Within HSE12+SOC, In3AlSbP3 (Pmm2) is found to have a mean atomic volume of 26.2 Å³ per atom.
Within EAM (force field), Au4Ni3 (I4/mmm) is found to have a mean atomic volume of 14.5 Å³ per atom.
Ga2SSe2TeZn (P1) was studied in r2SCAN meta-GGA, where its mean atomic volume equals 25.0 Å³ per atom.
O4PSc (P2_1/c) was studied in PET-MAD-S 1.6+D3(BJ) (machine-learned potential), where its mean atomic volume equals 9.2 Å³ per atom. As measured, O4PSc (I41/amd) has a volume of 10.43 Å³/atom (diffraction).
Within r²SCAN-L, As2Ba2Ca2O (I4/mmm) is found to have a mean atomic volume of 26.7 Å³ per atom.
Within HISS, As2Ga3N (Imm2) is found to have a mean atomic volume of 18.0 Å³ per atom.
Within WC, GaSr (C2/m) is found to have a mean atomic volume of 32.7 Å³ per atom.
ClLuSe (F-43m) was studied in HSE06 hybrid DFT, where its mean atomic volume equals 24.7 Å³ per atom.